{"formula": "wurtzite indium phosphide", "experiment": "InP (F-43m): bulk modulus = 71 GPa (from measured elastic constants)", "xc": "PBEsol", "bulk modulus B [GPa]": 67}
{"formula": "Zn3TlPAs2", "sg": "No. 187", "case": "+0.5% biaxial strain parallel to (0001)", "xc": "optB88-vdW", "DOS near EF (about ±0.2 eV) [states/eV per atom]": 0.530, "strain energy Es [meV per atom]": 0.473, "mean in-plane stress (negative in compression) [GPa]": 0.454}
{"formula": "BeCd3S2Se2", "sg": "No. 156", "xc": "PBEsol", "remark": "doubtful", "low-frequency dielectric constant": 9.9}
{"formula": "chromium(III) telluride (Cr2Te3)", "sg": "No. 163", "xc": "PBEsol", "remark": "doubtful: the average over energy may be far from the value at the Fermi level itself, and can even change the other way", "DOS near EF (about ±0.4 eV) [states/eV per atom]": 0.415}
{"formula": "BaSn3O4", "sg": "No. 8", "xc": "HSE06@PBE", "calculated band gap Eg [eV]": 1.42}
{"formula": "In3Ag5O4", "sg": "No. 12", "xc": "PW91", "calculated band gap Eg [eV]": 0.00}
{"formula": "MoSSe", "sg": "No. 187", "case": "+1% strain applied along the [0001] axis", "xc": "PBE+D3(BJ)", "average volume per atom [Å³ per atom]": 18.6}
{"formula": "CSiO4", "sg": "No. 109", "xc": "PBEsol", "calculated band gap Eg [eV]": 4.89}